First-principles data

PBE gives rhombohedral chromium(III) selenide (R-3) a largest atomic moment of 2.64 μB, a magnetisation of 0.00 T, a size of the spin polarisation at Fermi level of 43 % and a lead of parallel spins over the best other order of -17 meV per magnetic atom. As measured, it has an ordered moment of 2.6 μB (for Cr, 6.5 K, quoted from the magnetic structure study of Adachi et al.).
HSE06+D3 predicts that Cu3NaTe2 (R-3m) has a magnetic moment of 0.00 μB per atom.
r2SCAN predicts that NdRbO2 (R-3m) has a volume of 18.9 Å³ per atom. Experimentally, it has a volume of 18.70 Å³/atom (diffraction).
PBE gives MnK2I6 (P21/c) a volume of 40.7 Å³ per atom.
r2SCAN predicts that AgMg7 (Im-3m) has a formation energy of -0.01 eV per atom.
r²SCAN+rVV10 gives Sc2CF2 (P63mc) a volume of 12.6 Å³ per atom.
r²SCAN+U+rVV10 predicts that Rb5Fe3Cl12 (Fmm2) has a volume of 29.0 Å³ per atom.
r2SCAN gives Ga2CoMnTh (Imm2) a largest atomic moment of 3.86 μB, a magnetisation of 0.00 T, a size of the spin polarisation at Fermi level of 0.0 % and a lead of parallel spins over the best other order of -32.8 meV per magnetic atom.
r²SCAN+rVV10 gives Ag2TlPS4 (I-42m) a formation energy of -0.35 eV per atom.
r²SCAN+rVV10 gives Sr2CrB2O6 (C2/m) a computed band gap of 2.51 eV.
HSE06 predicts that Fr4SnPo2Se (C2/c) has a computed band gap of 2.04 eV.
r²SCAN+rVV10 predicts that Cr2CdTe4 (R-3m) has a density of 6.69 g/cm³, an energy above competing phases of 91 meV/atom, a cohesive energy of 3.07 eV/atom and a states at Fermi level of 0.17 per eV per atom.
r2SCAN predicts that AlSc2Ge2 (C2/m) has a formation energy of -0.68 eV per atom.
PBE gives Na2Mo2O7 (sodium dimolybdate) (P-31m) a magnetic moment of 0.00 μB per atom.
r2SCAN gives Ti4Li3O9 (Cm) a formation energy of -3.05 eV per atom.
r²SCAN+rVV10 gives VLiRb2S4 (Fddd) a density of 2.73 g/cm³, an energy above competing phases of -20 meV/atom and a cohesive energy of 3.95 eV/atom.